Calculated properties

orthorhombic LaYO3 [Pnma], (100) surface / r2SCAN meta-GGA / E_vac − E_VBM 5.4 eV
Ca3Ir4Ge4 [I-43m] / DFT (PBEsol) / formation enthalpy -0.7 eV/atom
PtSi15C16 [Cm], (041) surface / r2SCAN meta-GGA (remark: may be polar) / surface energy γ 2.4 J/m2
Mg4Cd8Zn3BeTe16 [I-4] / HSEsol / calculated energy gap including spin-orbit interaction 1.86 eV / mass per unit volume 5.32 g/cm^3 / decomposition energy (negative if stable) 12 meV atom⁻¹
Cs3Sr2Cl7 [I4/mmm] / HSE06 hybrid DFT / calculated band-gap energy 6.2 eV
Ta2InC [P63/mmc] / r2SCAN meta-GGA / calculated band-gap energy 0.0 eV
Ge3TeSe2 [C2/m], (001) surface / r2SCAN+rVV10 / surface energy γ 0.1 J/m2
BaAl2Ti2O8 [C2/c] / G₀W₀@r2SCAN (with r2SCAN's spin-orbit coupling added) / calculated lowest direct G₀W₀ quasiparticle gap including SOC 7.49 eV / calculated G0W0+SOC direct–fundamental gap difference 0.03 eV
ordered AgInSe1.5S0.5 [C2] / r2SCAN meta-GGA / bulk elastic modulus 48 GPa
LiNdGeO4 [Pbcn] / HSE06 hybrid DFT / mean atomic volume 12 Å3/atom; vs observed: volume 11.72 Å³/atom (diffraction)
B20 CoSi [P213], (2 0 1) face, spin polarization neglected / r2SCAN meta-GGA / surface energy γ 2.2 J/m2
In2GeSe [P21/m], elements: metals / r2SCAN+rVV10 / minimum site-exchange energy of two unlike atoms 0.32 eV